Computed values

With r2SCAN+rVV10, we obtain for hexagonal boron nitride (under biaxial strain of -4.5% in the (0001) plane, other dimensions fixed) a calculated minimum direct band gap of 4.581 eV. Experimentally, BN (hexagonal (h-BN), P63/mmc) has a smallest direct gap of 6.4 eV (film, 300 K, photocurrent spectroscopy).
Calculations on lithium gallate (R3m) with DFT-PBEsol yield a volume per atom of 11 A^3/atom. In experiments on LiGaO2 (Pna21), the volume is 10.75 Å³/atom (diffraction).
With DFT (LDA), we obtain for Ni₆SbSe₂ (I4mm) (using the Ni₆SbTe₂ cell parameters) (remark: doubtful) an avg. 1NN shell distance (Se site) of 2.458 angstrom.
Calculations on MnBaPAs (I4/mmm) (+1.6% (110) biaxial strain) with DFT-PBE (remark: doubtful) yield a DOS near EF (about ±0.2 eV) of 0.268 states/eV per atom.